Calculated properties

1. WMoS₂Te₂ [No. 187], neutral Te-on-W antisite defect, 24-atom supercell, elemental reference states: optB86b-vdW (remark: doubtful: it includes the strain energy of another functional's geometry) E_f 4.05 eV
2. chromium gallium oxide CrGaO₃ [No. 161], neutral vacancy on the Cr sublattice, periodic cell with 40 atoms: DFT (r2SCAN) net μ_spin per cell 18 μB, largest single-site spin moment (m_max) 2.891 μB
3. ordered Ga₀.₅Al₀.₅ [No. 12], neutral vacancy on the Ga sublattice, Al-rich case, periodic cell with 36 atoms: DFT-PBEsol (remark: doubtful) E_f 0.38 eV
4. ordered PdGe₀.₅Si₀.₅ [No. 31], (100) facet, 5.2 Å thick film: DFT-PBE near-Fermi-level density of states (DOS, window half-width ≈ 0.2 eV) 0.375 states/eV per atom
5. thorium copper germanide ThCu₂Ge₂ [No. 139], (100) facet, 6.2 Å thick film: DFT (r2SCAN) (remark: doubtful: it includes the strain energy of another functional's geometry) γ_surf 1.56 J/m2
6. intermetallic Ba₃Ac [No. 194]: DFT (r2SCAN) near-Fermi-level density of states (DOS, window half-width ≈ 0.4 eV) 1.760 states/eV per atom
7. YTaC2 [R-3m], (10-10) surface, 5.6 Å film: DFT (LDA) near-Fermi-level density of states (DOS, window half-width ≈ 0.2 eV) 0.620 states/eV per atom
8. tantalum tungsten oxide TaWO₃ [No. 8]: DFT-PBEsol average bond length from W to its 6 closest atoms 2.134 angstrom
9. Hf2TiC3 [Immm], (001) surface, 9.6 Å film: DFT (r2SCAN) near-Fermi-level density of states (DOS, window half-width ≈ 0.2 eV) 0.205 states/eV per atom
10. Ga3AlO6 [R3], neutral O interstitial, 40-atom cell: HSE06@PBE calculated largest spacing between adjacent energy levels near the Fermi level 4.617 eV, calculated HOMO-LUMO gap 4.617 eV; vs expt.: Al0.5Ga1.5O3 (alloy, monoclinic beta, C2/m): band gap = 5.15 eV (film, XPS energy loss onset)
11. Zn₂GeS₄ [No. 121], (101) facet, 9.3 Å thick film: HSE06@PBE ionisation energy 6.96 eV
12. Si: DFT-PBEsol volume per atom 20.1 Å3/atom; vs expt.: volume = 20.02 Å³/atom (300 K, diffraction)
13. ordered In₀.₅Al₀.₅Bi [No. 166], (112̄0) facet, 8.5 Å thick film: DFT-PBE E_vac − EF 4.16 eV
14. intermetallic Sc₂Ni₂Sn [No. 127], (100) facet, 10.7 Å thick film: DFT-PBE mean NN distance 2.597 angstrom, slab thickness between the outermost nuclei 9.157 angstrom, closest atom–atom distance 2.481 angstrom
15. ordered CdSe₀.₇₅S₀.₂₅ [No. 215]: PBE+D3 alloy formation enthalpy from the F4̄3m parent compounds CdSe and CdS 3.899 meV/atom
16. YSc₄AlIn₂N₈ [No. 6]: DFT-PBE volume per atom 12.0 Å3/atom
17. CdSbS2Br [C2/m], Se substituting for Br, 25% Se: DFT (LDA) net μ_spin per cell 0.998 μB, largest single-site spin moment (m_max) 0.303 μB
18. MgSn₂GeO₄, ultrathin sheet: DFT-PBEsol heat of formation -1.44 eV/atom
19. CdI2-type TiTe₂, neutral H in an interstitial position, periodic cell with 27 atoms: r2SCAN+D3(BJ) displacement d_max of the most displaced host atom 0.322 angstrom
20. Ru2GaAl [P4/mmm], (110) surface, 8.4 Å film: DFT-PBEsol mean NN distance 2.559 angstrom, slab thickness between the outermost nuclei 6.541 angstrom, closest atom–atom distance 2.541 angstrom
21. willemite-II Si3N4 [I-43d], neutral N vacancy, 28-atom cell: DFT (r2SCAN) net μ_spin per cell 1 μB, largest single-site spin moment (m_max) 0.104 μB
22. V3CN2 [P-3m1]: PET-OMat-S (machine-learned potential) heat of formation -0.84 eV/atom
23. fluorite-type LuH₂, Y substitutional on Lu, 1 of 8 replaced: DFT (r2SCAN) near-Fermi-level density of states (DOS, window half-width ≈ 0.4 eV) 0.186 states/eV per atom
24. FeB-type LaSi [Pnma], In substituting for Si, 6.25% In: DFT (LDA) unit-cell parameter a 8.323 angstrom, lattice constant b 3.970 angstrom, lattice constant c 5.972 angstrom, mean dopant–neighbour distance over the 2 closest atoms 2.674 angstrom, ΔV_atom/V_atom 1.521 %
25. intermetallic FeCoNi [No. 156], (112̄0) facet, 4.9 Å thick film: DFT (r2SCAN) E_vac − EF 4.35 eV
26. ordered AlAs₀.₂Sb₀.₈ [No. 160]: DFT-PBEsol calculated smallest valence-to-conduction band gap at the same k-point 0.392 eV
27. rock-salt YBi [No. 225], (110) facet, 8.8 Å thick film: DFT-PBEsol calculated band gap Eg 0.00 eV; vs expt.: bulk YBi (Fm-3m): band gap = 0 eV (metallic, no gap)
28. intermetallic Mn₂Fe₂Co [No. 12], (100) facet, 5.7 Å thick film: DFT (r2SCAN) (remark: doubtful: it includes the strain energy of another functional's geometry) γ_surf 1.83 J/m2
29. yttrium scandium indium nitride YScIn₂N₄ [No. 166], (112̄0) facet, 8.3 Å thick film: HSEsol EA 3.47 eV
30. lanthanum yttrium nitride LaY₃N₄ [No. 221]: MACE-MPA-0 (machine-learned potential) alloy formation enthalpy from the Fm3̄m parent compounds LaN and YN 70.98 meV/atom
31. MnP-type NiGe, (100) facet, 8.0 Å thick film: DFT-PBEsol E_vac − EF 4.70 eV
32. ordered Ga₀.₅Al₀.₅P [No. 156], neutral vacancy on the Al sublattice (site 2 of 3), periodic cell with 36 atoms: DFT-PBEsol average outward movement of the atoms coordinating the defect site -0.213 angstrom, displacement d_max of the most displaced host atom 0.216 angstrom